First-principles data

formula & space group & system & method & result & lab value \\
\hline
In$_{2}$GaP$_{3}$ & I$\bar{4}$m2, #119 & under biaxial strain of -2% in the (001) plane & r2SCAN & lowest q = 0 optical phonon frequency ν$_{opt}$ (minus sign if imaginary) 65.81 cm⁻¹ & - \\
hexagonal WC & - & - & LDA & lowest q = 0 optical phonon frequency ν$_{opt}$ (minus sign if imaginary) 600.1 cm⁻¹ & - \\
B20 CoSi & P2$_{1}$3, #198 & under biaxial strain of +1% in the (111) plane & PBE & lowest q = 0 optical phonon frequency ν$_{opt}$ (minus sign if imaginary) 179.7 cm⁻¹ & - \\
PtAg$_{5}$ & P$\bar{3}$m1, #164 & - & MACE-MPA-0 (machine-learned potential) & lowest q = 0 optical phonon frequency ν$_{opt}$ (minus sign if imaginary) 30.10 cm⁻¹ & - \\
LiAgSbNi3O8 & R3m, No. 160 & - & PET-OMat-S (machine-learned potential) & lowest q = 0 optical phonon frequency ν$_{opt}$ (minus sign if imaginary) 75.94 cm⁻¹ & - \\
SbAlNP & R3m, #160 & at the lattice parameters of GaAlNP & PBE & lowest q = 0 optical phonon frequency ν$_{opt}$ (minus sign if imaginary) 46.99 cm⁻¹ & - \\
cubic perovskite KMgF3 & Pm-3m & - & PBE & lowest q = 0 optical phonon frequency ν$_{opt}$ (minus sign if imaginary) 143.9 cm⁻¹; mean electronic dielectric constant ε$_{∞}$ 2.050; direction-averaged n(0) 1.432; n$_{e}$ − n$_{o}$ 0.000 & electronic permittivity = 2.04 (cubic perovskite), refractive index = 1.404 (powder, at 589 nm, grain immersion) \\
LiAu$_{3}$O$_{2}$ & R$\bar{3}$m, #166 & - & SevenNet-l3i5 (machine-learned potential) & lowest q = 0 optical phonon frequency ν$_{opt}$ (minus sign if imaginary) -105.7 cm⁻¹ & - \\